Computed values

DFT-PBEsol run on Ga2S3 [Imm2] finished: average volume per atom = 21 Å3/atom; vs experiment: Ga2S3 (Cc): volume = 21.34 Å³/atom (294 K, diffraction)
AM05 run on F1 Na2 O3 Sb1 [I4mm] finished: average volume per atom = 13 Å3/atom
BEEF-vdW run on Rb4KH5 [R-3m], -2% biaxial strain in the (0001) plane finished: average volume per atom = 27 Å3/atom
PET-OMat-S (machine-learned potential) run on BaAu2SiSe4 [I222] finished: average volume per atom = 29 Å3/atom
PET-OMAD-S (machine-learned potential) run on PtS-type PtO finished: average volume per atom = 13 Å3/atom; vs experiment: volume = 12.34 Å³/atom (diffraction)
r2SCAN+SOC run on Nb2 Ru1 Zn1 [P4/mmm] finished: average volume per atom = 16 Å3/atom
SevenNet-0 (machine-learned potential) run on Hf5 O6 Zr1 [P6̄] finished: average volume per atom = 13 Å3/atom
DFT-r2SCAN run on Na1 S1 Te1 Y1 [Cmmm] finished: average volume per atom = 26 Å3/atom
SCAN+rVV10 run on As1 Si1 Te2 Ti2 [P4̄m2] finished: average volume per atom = 21 Å3/atom
SCAN+rVV10 run on MgAg2SiS4 [I-42m], at 4 GPa finished: average volume per atom = 20 Å3/atom
DFT-PBEsol run on Co1 Fe1 O3 [R3c] finished: average volume per atom = 9 Å3/atom
DFT-HSE06 run on Al2 N1 P1 [R3m] finished: average volume per atom = 15 Å3/atom
PET-OMAD-S (machine-learned potential) run on Ge2 Nb1 V2 Zr1 [P4mm] finished: average volume per atom = 16 Å3/atom
DFT-PBEsol run on Sc2IrAg [Fm-3m] finished: average volume per atom = 18 Å3/atom
AM05 run on In5PSb4 [I-4] finished: average volume per atom = 33 Å3/atom
DFT-PBEsol run on Ga1 La1 Se1 Te1 [Pmc2₁] finished: average volume per atom = 26 Å3/atom
MACE-MPA-0 (machine-learned potential) run on Bi2 O6 Pb1 Sn1 [R3] finished: average volume per atom = 16 Å3/atom
DFT (LDA) run on Br1 Cl2 Ti1 [P1] finished: average volume per atom = 22 Å3/atom
PET-OMat-S (machine-learned potential) run on MnFe2Si3 [Cmmm] finished: average volume per atom = 13 Å3/atom
DFT-HSE06 run on C1 Mn2 [I4/mcm] (remark: doubtful: it relaxed to a cell whose proportions differ from the given one's by over 8%) finished: average volume per atom = 11 Å3/atom
SevenNet-l3i5 (machine-learned potential) run on Co1 Ga1 Mn2 [F4̄3m], ε_biax = +3.6% in the (001) plane finished: average volume per atom = 13 Å3/atom
DFT-PBEsol run on Mg1 Rh1 Zn1 [Amm2], ε_biax = +1% in the (100) plane finished: average volume per atom = 15 Å3/atom
rev-vdW-DF2 run on Hf1 Mo1 Sn1 [I4/mmm] finished: average volume per atom = 21 Å3/atom
DFT-PBEsol run on I2 Pb1 [Pnma] finished: average volume per atom = 37 Å3/atom; vs experiment: I2 Pb1 (R-3m): volume = 41.84 Å³/atom (diffraction)
PET-OMat-S (machine-learned potential) run on Hg4 S1 Te3 [R3m] finished: average volume per atom = 34 Å3/atom
TM run on Ge1 Pt1 Zr1 [F4̄3m] finished: average volume per atom = 19 Å3/atom; vs experiment: Ge1 Pt1 Zr1 (Pnma): volume = 16.91 Å³/atom (295 K, diffraction)
DFT-PBEsol run on O9 Pb3 Ti2 Zr1 [P4mm] (remark: doubtful: it relaxed to a cell whose proportions differ from the given one's by over 8%) finished: average volume per atom = 13 Å3/atom
DFT-PBEsol run on Mo2Cr3Fe [R-3m], +1.5% uniaxial strain along [11-20] finished: average volume per atom = 12 Å3/atom
DFT-r2SCAN run on kesterite-type Cu₂ZnSnS₄, +3% strain applied along the [001] axis finished: average volume per atom = 20 Å3/atom; vs experiment: unstrained Cu2ZnSnS4 (I-4): volume = 20.02 Å³/atom (293 K, diffraction)
MS0 run on La7In [Fm-3m] finished: average volume per atom = 33 Å3/atom
PET-OMAD-S (machine-learned potential) run on Mg1 Y1 Zn1 [P6̄2m] finished: average volume per atom = 23 Å3/atom
LDA+SOC run on Cd3 Hg1 Te4 [Amm2] finished: average volume per atom = 33 Å3/atom